ordered Cd0.5Zn0.5Se in R3m, no. 160, ε_biax = -1% in the (0001) plane / Stillinger-Weber (force field) (remark: without LO-TO splitting) / ω_max(Γ) 322 cm⁻¹
thallium gallium sulfide, nanosheet, isotropic in-plane strain of +1% / PET-MAD-S 1.6 (machine-learned potential) / strain-induced change in total energy 1.500 meV/atom / mean in-plane stress (σxx + σyy)/2 (negative in compression) 0.757 N/m
AuPbO2 in P6_3/mmc, no. 194, uniaxial [0001] strain of +1.6% / MS2 / computed band gap 0.0 eV
Na3Eu3GaAs4 in P6_3mc, no. 186 / PBE+U / formation energy from the elements -0.8 eV atom⁻¹
ordered Ge0.5SiSn0.5C in Cm, no. 8, ε_biax = +1.5% in the (100) plane, all other strains zero / PET-OMat-S (machine-learned potential) / strain-induced change in total energy 5.971 meV/atom / ⟨σ∥⟩ (tension positive) 4.025 GPa
Hf3V2S2Se8 in P3m1, no. 156 / PBE+D3(BJ) / formation energy from the elements -1.1 eV atom⁻¹
zinc-blende scandium mononitride / BLYP / average volume per atom 15 Å³ per atom; vs measured: ScN (Fm-3m): volume 10.94 Å³/atom (diffraction)
BaSrTi2O6 in P4/mmm, at 3 GPa / HSE / computed band gap 3.2 eV; vs measured: Ba0.5Sr0.5TiO3 (alloy, Pm-3m): optical gap 3.96 eV (film)